HSE run on In5Au3Ag3Co (P3m1) finished: calculated band-gap energy = 0.00 eV
HSE run on MgAg7 (Fmmm) finished: calculated band-gap energy = 0.00 eV
r²SCAN+rVV10 run on Kr (P63/mmc) finished: calculated band-gap energy = 7.98 eV; vs measured: Kr (solid): band gap 11.6 eV (ionization to conduction band bottom)
M06-SX run on NiBaCl6 (R-3m), under 1 GPa pressure finished: onset energy of strong light absorption (abs. coeff. 10/μm) = 2.075 eV, spectral reflectance at 589 nm = 33.30 %, 589 nm refractive index = 3.626, imaginary part of the refractive index at 589 nm = 0.586, 193 nm refractive index = 1.237, imaginary part of the refractive index at 193 nm = 0.358
r²SCAN run on Cu6NAsBi2 (Fm-3m) finished: calculated band-gap energy = 0.00 eV
GGA-PBEsol run on Ru4AgRh3Co6 (Pm) finished: heat of formation = 0.20 eV atom⁻¹
HSE06+D3 run on C4H6O2 (Fdd2), under 4 GPa pressure finished: maximum distance from H to its first-shell neighbors = 1.090 Å, volumetric change = -15.26 %
MACE-MPA-0 (machine-learned potential) run on MoV8Nb (C2/m) finished: Voigt–Reuss–Hill shear modulus = 36.67 GPa, Young's modulus (Voigt–Reuss–Hill average) = 103.2 GPa, VRH Poisson's ratio = 0.407, longitudinal wave speed cL in a polycrystal = 5.783 km s⁻¹, transverse wave speed cT in a polycrystalline solid = 2.288 km s⁻¹, Debye temperature (elastic) = 319.2 K
r²SCAN run on delafossite CuScO2 (R-3m), +4.5% biaxial strain parallel to (11-20) finished: average electron effective mass = 0.69 m0
r²SCAN run on Pt2La8Se2TeS3 (C2/m), -2.25% biaxial (100) strain at constant perpendicular cell length finished: average distance from each atom to its closest neighbor = 2.910 Å, minimum first-shell distance around Se = 2.958 Å, maximum distance from Se to its first-shell neighbors = 3.088 Å
r²SCAN run on Hf5Se4 (I4/m), using the Hf5Te4 cell parameters finished: calculated band-gap energy = 0.00 eV
GGA-PBEsol run on strontium stannate (P4/mbm), using the CaSnO3 cell parameters finished: median ħω of optical transitions = 9.078 eV
r²SCAN run on MnLiPO (Pmma) finished: spectral reflectance at 589 nm = 41.36 %, 589 nm refractive index = 3.812, imaginary part of the refractive index at 589 nm = 1.687, 193 nm refractive index = 1.319, imaginary part of the refractive index at 193 nm = 1.309
MACE-MPA-0 (machine-learned potential) run on Al6NPAs4 (Pm) finished: bulk modulus = 84 GPa
GGA-PBEsol run on Cu4AgSn (C2/m) finished: heat of formation = 0.04 eV atom⁻¹
r²SCAN run on Ni12Ta2Si7 (P-3) finished: heat of formation = -0.50 eV atom⁻¹
PET-OMat-S (machine-learned potential) run on Sc3IrZn2 (I4/mmm), I4/mmm order with 56% unlike pairs finished: relative energy E_rel (reference: P4/mmm ordering) = -15.66 meV per atom
PBEsol+D3 run on carbon dioxide (P42/mnm) (remark: without LO-TO splitting) finished: highest phonon wavenumber at q = 0 (without LO–TO splitting) = 2366 cm⁻¹; vs measured: CO2 (alpha-CO2 (cubic), Pa-3): highest zone-centre phonon 2344 cm⁻¹ (film, 65 K, infrared transmission spectroscopy)
rVV10 run on Mo4GeC2P (P-6m2) finished: DOS near EF (about ±0.2 eV) = 0.685 states/eV per atom
vdW-DF-cx run on CuSrO2 (Cmmm), using the SrAgO2 cell parameters finished: DOS near EF (about ±0.2 eV) = 0.601 states/eV per atom
GGA-PBEsol run on Hf2CS (P63/mmc), using the Hf2CSe cell parameters finished: calculated band-gap energy = 0.00 eV
HSE run on α-magnesium pyrovanadate, uniaxial strain ∥ [010]: -1% finished: calculated minimum direct energy gap = 4.932 eV, elastic strain energy = 0.511 meV per atom, applied uniaxial stress (σ > 0 for tension) = -1.422 GPa
HSE12s run on MnCuCoAl (F-43m) (remark: without LO-TO splitting) finished: highest phonon wavenumber at q = 0 (without LO–TO splitting) = 275 cm⁻¹
mBJ run on YIn3AlN5 (Imm2), on the lattice of ScIn3AlN5 finished: hole conductivity effective mass (directional harmonic mean) = 0.776 m0